Ca4MgSe5 in R-3m, neutral O interstitial, 30-atom cell | DFT-LDA | calculated largest gap near EF 1.945 eV | calculated occupied-unoccupied gap 1.945 eV
MgTa2O6 in P42/mnm, Bi substituting for Mg, 1 in 4 | GGA-PBEsol | calculated largest gap near EF 2.207 eV | calculated occupied-unoccupied gap 0.000 eV; vs experiment: undoped MgTa2O6 (P42/mnm): band gap 4.28 eV (absorption edge in optical transmission)